Simulation summary

Task: estimate the DFT (r2SCAN) result for the (001) facet of Ni₃Pd (C2/m) (slab: large).
Answer: ΔE_O* (r2SCAN) 0.37 eV

Task: estimate the DFT (r2SCAN) result for La₃WO₆(BO₃) (P6₃).
Answer: volume per atom 13.6 A^3/atom
In experiments on it, the volume is 13.25 Å³/atom (diffraction).

Q: What does DFT (r2SCAN) give for Sc₄CoRu₃ (I4/mmm)?
A: The D_calc is 6.95 g/cc, the energy relative to the most stable decomposition products is 8 meV per atom, the cohesive energy of the solid is 5.47 eV/atom and the electronic density of states at the Fermi level N(EF) is 0.65 per eV per atom.

Q: What does DFT (r2SCAN) give for Ni2Si (P-62m)?
A: The calculated bandgap is 0.00 eV.
In experiments on Ni2Si (Pnma), the band gap is 0 eV (metallic, no gap).

Q: What does derived from the study of a defect (r2SCAN, against HSE06's band edges), and from the study of self-trapping (r2SCAN, with the carrier's self-interaction removed) give for La₄V₃O₁₂(PO₄) (P1)?
A: The reaction energy for replacement of a hole by a proton is -1.40 eV.

Task: estimate the DFT (r2SCAN) result for lithium vanadyl silicate (P4/nmm).
Answer: volume per atom 9.9 A^3/atom
As measured, Li2VSiO5 (P4/nmm) has a volume of 9.98 Å³/atom (293 K, diffraction).

Task: estimate the r2SCAN+rVV10 result for Ac₃GeTe₂I (I4₁22).
Answer: bulk modulus 30 GPa

Task: estimate the DFT (r2SCAN) result for Ti₂Ta₃Nb₂S₂ (I4/mmm).
Answer: modulus of rigidity 52 GPa and Young's modulus E 128 GPa

Q: What does DFT (r2SCAN) give for TlAlTiGeO6 (C2)?
A: The magnetization M is 0.00 μB per atom.

Task: estimate the DD-r2SCANH with spin-orbit coupling result for Ga5Rh3GeO14 (R3).
Answer: lowest direct band-to-band transition energy minus band gap in DD-r2SCANH 0.18 eV

Q: What does DFT-PBEsol give for Ag₉Au₁₇Bi (Imm2)?
A: The magnetization M is 0.00 μB per atom.

Task: estimate the DFT (r2SCAN) result for NaAgAl₂F₈ (P2₁/c).
Answer: position of the hole polaron level relative to the valence band edge 3.51 eV and self-trapping energy of the hole polaron 1.65 eV

Task: estimate the HSE06 with spin-orbit coupling where it matters, at 300 K result for InAlO3 (P63/mmc) (carriers: electrons).
Answer: electron density-of-states effective mass (HSE06) 0.30 mₑ

Task: estimate the DFT (r2SCAN) result for the (100) facet of YPd (P2₁3).
Answer: workfunction 3.33 eV

Q: What does DFT (r2SCAN) give for BiPtTe (Pca2₁)?
A: The magnetization M is 0.00 μB per atom.

Task: estimate the DFT (r2SCAN) result for Pr₁₁Bi₂V₆O₂₈(AsO₄)₅ (C2).
Answer: D_calc 5.29 g/cc and energy relative to the most stable decomposition products 27 meV per atom

Q: What does the study of doping limits (r2SCAN+rVV10, against HSE06's band edges) give for thallous oxide (P-3m1)?
A: The p-type Fermi-level pinning energy above the valence-band maximum is 0.01 eV and the n-type pinning energy below the CBM is -0.88 eV.

Task: estimate the DFT (r2SCAN) result for trilithium phosphate (P-43m).
Answer: enthalpy of formation -2.54 eV/atom
When Li3PO4 (orthorhombic) is measured, the formation enthalpy is -2092 kJ/mol.

Task: estimate the DFT-PBEsol result for the (001) facet of δ′-dititanium nitride (I4₁/amd).
Answer: workfunction 3.62 eV

Task: estimate the DFT (r2SCAN) result for Sc₅Hf₂Ta₃Os₁₀ (Immm).
Answer: D_calc 15.40 g/cc, energy relative to the most stable decomposition products -3 meV per atom, cohesive energy of the solid 7.52 eV/atom and electronic density of states at the Fermi level N(EF) 0.22 per eV per atom

Task: estimate the DFT (r2SCAN) result for the (001) facet of RbHf₄Ta₂N₉ (Cmcm).
Answer: γ_surf 0.29 J m-2

Task: estimate the r2SCAN, against HSE06's band edges result for Be_{B} in BiSiBO₅ (P3₁).
Answer: dopant acceptor ionisation energy from the valence-band edge 1.17 eV and depth of the defect's deepest level from the nearer band edge 1.17 eV

Task: estimate the r2SCAN+rVV10 result for Rh₃SnBi₂ (P6/mmm).
Answer: magnetization M 0.00 μB per atom

Task: estimate the hybrid DFT (HSE06) result for BaMgO2 (P3121).
Answer: calculated bandgap 4.74 eV